DFT results

cubic CsO$_{4}$Cl, (110) face, 11.4 Å thin film; PBE+D3(BJ) (remark: doubtful: the cells may differ in a second way, such as a distortion that only some of them made, so their differences needn't come from the stated change); surface energy γ: 0.24 J/m2
TiOBr (Pmmn), sheet, 2 layers; PBE+D3(BJ); WF: 4.78 eV
Ta$_{4}$NbN$_{5}$ (No. 187), neutral tantalum monovacancy ($\mathrm{V_{Ta}}$) (site 1 of 2), pure-element reservoirs, 40-atom supercell; PET-OMAD-S (machine-learned potential); formation energy: 2.79 eV
TiSe (No. 62); DFT-LDA (remark: doubtful: it includes the strain energy of another functional's geometry); formation energy: -1.26 eV atom⁻¹ [observed: TiSe (phase not stated): formation enthalpy = -222 kJ/mol (298.15 K, provisional value, uncertainty 42 kJ/mol, phase homogeneity range uncertain, calorimetry)]
alpha-Al$_{2}$O$_{3}$; r2SCAN+rVV10; V/N: 8.5 Å3/atom [observed: volume = 8.50 Å³/atom (diffraction)]
MgCdPI (No. 156), arsenic atom occupying a phosphorus lattice site ($\mathrm{As_{P}}$), 1 in every 9, with -1% equibiaxial strain parallel to (0001) in the ordered crystal's frame; DFT-LDA; calculated energy gap between occupied and unoccupied states: 0.376 eV
Li$_{2}$MgC$_{2}$O$_{6}$ (No. 148); HSE06@PBE; calculated band gap: 6.61 eV
LaB$_{2}$C$_{2}$ (No. 127); DFT (PBE); V/N: 11.6 Å3/atom [observed: volume = 11.55 Å³/atom (diffraction)]